{"formula": "C49 ZrSi₂", "case": "Ge-for-Si substitution (GeSi) (next to 4 Si and 4 Zr), 5% Ge-doped", "xc": "DFT-r2SCAN", "density of states within about 0.4 eV of the Fermi level [states/eV per atom]": 0.231}
{"formula": "BaSi₂", "sg": "#70", "xc": "DFT (LDA)", "density of states within about 0.4 eV of the Fermi level [states/eV per atom]": 0.326}
{"formula": "Cu3PTe4", "sg": "I-42m", "case": "Hg substituting for Cu (site 1 of 2), 1 in 12", "xc": "DFT-r2SCAN", "density of states within about 0.4 eV of the Fermi level [states/eV per atom]": 0.262}
{"formula": "HfZrNbTe₆", "case": "I-for-Te substitution (ITe) (next to 1 Hf and 2 Zr) in a sheet, 1 in every 18 substituted", "xc": "DFT-r2SCAN", "remark": "doubtful", "density of states within about 0.4 eV of the Fermi level [states/eV per atom]": 0.468}
{"formula": "Ta₃B₂", "sg": "#127", "case": "neutral Ta-site vacancy (VTa) (12-fold site), cell size N_atoms = 30", "xc": "DFT (LDA)", "density of states within about 0.4 eV of the Fermi level [states/eV per atom]": 0.347}
{"formula": "CrVO₃", "sg": "#161", "xc": "DFT-PBEsol", "density of states within about 0.4 eV of the Fermi level [states/eV per atom]": 0.434, "spin polarisation near the Fermi level [%]": -93.14, "largest spin moment on one atom [μB]": 1.941}
{"formula": "PbSiGe2", "sg": "R3m", "case": "neutral Pb vacancy, 28-atom cell", "xc": "DFT (LDA)", "density of states within about 0.4 eV of the Fermi level [states/eV per atom]": 0.272}
{"formula": "AlCu", "sg": "P-1", "case": "Pb substituting for Al (next to 5 Al and 6 Cu), 1 in 15", "xc": "DFT-PBE", "density of states within about 0.4 eV of the Fermi level [states/eV per atom]": 0.229}
{"formula": "Ti₂TaNi₃Ge₃", "sg": "#38", "xc": "DFT (LDA)", "density of states within about 0.4 eV of the Fermi level [states/eV per atom]": 0.661}
{"formula": "NaAgSc₂Te₄", "sg": "#123", "case": "I-for-Te substitution (ITe) (next to 2 Ag and 4 Sc), 1 in every 16 substituted", "xc": "DFT-PBE", "density of states within about 0.4 eV of the Fermi level [states/eV per atom]": 0.312}
{"formula": "InBP₂", "sg": "#160", "case": "Si-for-In substitution (SiIn), 1 in every 7 substituted", "xc": "DFT-PBE", "remark": "doubtful", "density of states within about 0.4 eV of the Fermi level [states/eV per atom]": 0.146}
{"formula": "MoVSTe3", "sg": "P3m1", "case": "neutral Te vacancy (site 2 of 3), 24-atom cell", "xc": "DFT (LDA)", "remark": "doubtful: the average over energy may be far from the value at the Fermi level itself, and can even change the other way", "density of states within about 0.4 eV of the Fermi level [states/eV per atom]": 0.471}
{"formula": "ScCu₂N₂Cl", "sg": "#187", "case": "neutral N-site vacancy (VN), cell size N_atoms = 24", "xc": "DFT-PBEsol", "density of states within about 0.4 eV of the Fermi level [states/eV per atom]": 0.533}
{"formula": "Rh3Al", "sg": "P63/mmc", "xc": "DFT-r2SCAN", "density of states within about 0.4 eV of the Fermi level [states/eV per atom]": 0.835}
{"formula": "NbWS₄", "sg": "#187", "case": "P-for-S substitution (PS) (next to 3 W), 1 in every 16 substituted", "xc": "optB88-vdW", "remark": "doubtful", "density of states within about 0.4 eV of the Fermi level [states/eV per atom]": 0.469}
{"formula": "WMoN₂", "sg": "#194", "case": "O-for-N substitution (ON), 1 in every 16 substituted", "xc": "DFT-PBE", "density of states within about 0.4 eV of the Fermi level [states/eV per atom]": 0.403}
{"formula": "NiCo2S4", "sg": "Fd-3m", "xc": "DFT-PBEsol", "density of states within about 0.4 eV of the Fermi level [states/eV per atom]": 0.526}
{"formula": "WCrPN", "sg": "P3m1", "xc": "DFT-PBE", "remark": "doubtful", "density of states within about 0.4 eV of the Fermi level [states/eV per atom]": 0.679, "energy of mixing from WCrN2 and WCrP2 in the P3m1 structure [meV/atom]": 140.7}
{"formula": "CsAgF3 perovskite", "sg": "I4/mcm", "case": "O substituting for F (5-fold site), 8.33% O", "xc": "optB86b-vdW", "density of states within about 0.4 eV of the Fermi level [states/eV per atom]": 0.388}
{"formula": "oP10-CrB₄", "case": "S-for-B substitution (SB) (4-fold site), 12.5% S-doped", "xc": "DFT-PBEsol", "density of states within about 0.4 eV of the Fermi level [states/eV per atom]": 0.314}
{"formula": "Th2Ni17", "sg": "P63/mmc", "case": "neutral Th vacancy (18-fold site), 38-atom cell", "xc": "DFT-PBEsol", "density of states within about 0.4 eV of the Fermi level [states/eV per atom]": 1.481, "spin polarisation near the Fermi level [%]": -41.42, "net spin moment of the cell [μB]": 13.11, "largest spin moment on one atom [μB]": 0.497}
{"formula": "Si₃GeSn₂", "sg": "#44", "case": "neutral Si interstitial (Siᵢ), cell size N_atoms = 30", "xc": "DFT-PBEsol", "density of states within about 0.4 eV of the Fermi level [states/eV per atom]": 0.169}
{"formula": "Au", "xc": "DFT-PBE", "density of states within about 0.4 eV of the Fermi level [states/eV per atom]": 0.325, "shear modulus (Hill average) [GPa]": 18.71, "Young's modulus (Hill average) [GPa]": 53.72, "elastic constant C11 [GPa]": 153.1, "elastic constant C12 [GPa]": 131.5, "elastic constant C44 [GPa]": 27.02, "expt.": "shear modulus 28 GPa (fcc, polycrystal), Young's modulus 78.5 GPa (fcc), C11 191 GPa (cubic, 298 K), C12 169.7 GPa (single crystal, 0 K), C44 42 GPa (fcc)"}
{"formula": "RuPt", "sg": "P4/mmm", "case": "under -1.6% of biaxial strain in the (001) plane", "xc": "DFT-PBEsol", "density of states within about 0.4 eV of the Fermi level [states/eV per atom]": 1.293}